DFT results

Formula, Space group, System, experimental value, Theory, Result
HfNiGe, F4̄3m, -, -, PET-OMat-S (machine-learned potential), bulk modulus B 142 GPa
RhCuAl₂, P4/mmm, -, -, PET-OMat-S (machine-learned potential), elastic stiffness constant C44 97.99 GPa; polycrystalline Poisson's ratio ν (Hill average) 0.336; isotropic aggregate VP 5.672 km/s; transverse acoustic velocity vT in polycrystalline form 2.820 km/s; Debye temperature derived from elastic moduli 396.3 K
B1 SrO, -, "(001) biaxial strain, ε = +1.5%", "unstrained SrO (NaCl structure, Fm-3m): smallest direct gap = 5.79 eV (2 K, at X)", GW (G0W0 from PBE), calculated lowest direct bandgap 5.031 eV
zinc-blende BP, F-43m, +1.2% biaxial strain in the (001) plane, "unstrained BP (zincblende, F-43m): electron mass = 0.67 m_e (300 K)", DFT (PBEsol), conduction-band effective mass 0.31 m_e
B19 MoPt, -, "(010) biaxial strain, ε = +0.75%", -, DFT (PBE), electronic density of states near the Fermi level (within about 0.2 eV) 0.754 states/eV per atom; mean carrier speed at the Fermi energy 3.708 10⁵ m/s; strain energy 3.066 meV/atom; average in-plane stress (tensile positive) 4.197 GPa
B₂NAs, P4̄m2, under uniaxial strain of +3% in the [110] direction, -, revTPSS, volume 9.7 Å³ per atom
Ag3Sb, P-3m1, -, "Ag3Sb (phase not stated): band gap = 0 eV (metallic, no gap)", DFT (r2SCAN), calculated bandgap energy 0.00 eV
CaYGeH, P6̄m2, -, -, DFT (PBEsol), ΔHf -0.51 eV per atom
rock-salt TaC, Fm-3m, -0.8% biaxial strain in the (001) plane, "unstrained TaC (NaCl type, Fm-3m): resistivity = 30 μΩ cm", DFT (r2SCAN), resistivity ρ at 300 K 18.3 uOhm cm
ScInN₂, R3m, 5 GPa, -, DFT (PBEsol), unit-cell edge length a 3.453 Å; c 16.68 Å; D_calc 5.432 g/cc; mean distance to the closest neighbouring atom 2.082 Å; minimum distance from N to its nearest neighbors 2.057 Å; maximum distance from N to its first-shell neighbors 2.144 Å
HgZn₂SeTe₂, I4̄m2, -, -, PET-OMat-S+D3(BJ) (machine-learned potential), bulk modulus B 49 GPa
GaB₂N₂P, I4̄m2, "(001) biaxial strain, ε = +3.6%", -, HSE03, calculated bandgap energy 1.62 eV
Ga₃Ni₂, P3̄m1, -, "a = 4.06, c = 4.9 Å (D5_13 type)", DFT (PBEsol), D_calc 8.034 g/cc; mean distance to the closest neighbouring atom 2.416 Å; unit-cell edge length a 4.010 Å; c 4.848 Å; average distance from the Ga site to its first coordination shell 2.605 Å
fcc Ag, -, -, Debye temperature = 215 K (fcc), DFT (r2SCAN), Debye temperature derived from elastic moduli 219.2 K
sphalerite ZnSe, -, under uniaxial strain of -2% in the [111] direction, "unstrained ZnSe (F-43m): shear modulus = 29.1 GPa, Young's modulus = 69 GPa, Poisson's ratio = 0.29, longitudinal speed of sound = 4.27 km/s (298 K)", DFT (PBEsol), Hill shear modulus 28.68 GPa; E_Hill 75.52 GPa; strain energy 3.099 meV/atom; polycrystalline Poisson's ratio ν (Hill average) 0.317; isotropic aggregate VP 4.440 km/s
AlBNAs, R3m, 6 GPa, -, hybrid DFT (HSE06), calculated lowest direct bandgap 1.630 eV